compound	symmetry	case	observed	functional	remark	result
rhombohedral TiMo₆Mn	#166	-	-	r2SCAN	-	volume per atom 15.2 Å3/atom
orthorhombic Ba₂Zn₁₁Mn₂As₂Te₆Se₆	#17	-	-	HSE06	-	computed E_gap 1.38 eV
monoclinic Li₂Ti₂VN₅	#5	-	-	r2SCAN	-	D_calc 4.14 g/cm³; energy relative to the most stable decomposition products 36 meV per atom; E_coh per atom 5.45 eV atom⁻¹
triclinic PtMoO₅	#2	-	-	r²SCAN+rVV10	-	D_calc 7.97 g/cm³; energy relative to the most stable decomposition products 51 meV per atom; E_coh per atom 5.20 eV atom⁻¹
chalcopyrite CuFeS₂	-	-	ordered moment 3.85 μB (for Fe)	r2SCAN	-	largest atomic magnetic moment 3.36 μ_B; magnetization 0.00 T; energetic preference for ferromagnetism over the lowest-lying alternative ordering -391.6 meV per magnetic atom
monoclinic GeSi₂Te₅	#14	-	-	r²SCAN+rVV10	-	volume per atom 34.4 Å3/atom
hexagonal La₃Co₁₄Ir	#189	-	-	r2SCAN	-	largest atomic magnetic moment 1.90 μ_B; magnetization 0.99 T; unsigned degree of spin polarisation at EF 67 %; energetic preference for ferromagnetism over the lowest-lying alternative ordering 55 meV per magnetic atom
orthorhombic Re₃HSe₄	#63	-	-	r²SCAN+rVV10	-	modulus of rigidity (G) 30 GPa; E 76 GPa
tetragonal Cu₂AuAsS₄	#121	(110) surface plane	-	r²SCAN+rVV10	-	specific surface energy 0.40 J/m²
monoclinic NiIn₂Sb₃	#3	-	-	r²SCAN+rVV10	-	computed E_gap 0.00 eV
Ni2CoMoO6	Pna21	-	-	r²SCAN+U	-	magnetization M 0.00 μB per atom
orthorhombic MnFe₂Se₄	#50	-	-	r²SCAN+rVV10	-	magnetization M 0.00 μB per atom
monoclinic SrCaZrTe₄	#10	-	-	r2SCAN	-	modulus of rigidity (G) 18 GPa; E 45 GPa
monoclinic WFeBi₂	#12	-	-	r²SCAN+rVV10	the magnetic order is undecided	largest atomic magnetic moment 2.99 μ_B; magnetization 0.33 T; unsigned degree of spin polarisation at EF 4 %; energetic preference for ferromagnetism over the lowest-lying alternative ordering 0.0 meV per magnetic atom
monoclinic K₃BiCd₂O₆	#12	-	-	derived from G0W0@HSE06	-	ΔEg (G₀W₀ − HSE06) 0.87 eV
NO2	C2221	-	NO2 (P21/c): volume 13.54 Å³/atom (228 K, diffraction)	rev-vdW-DF2	-	volume per atom 13.3 Å3/atom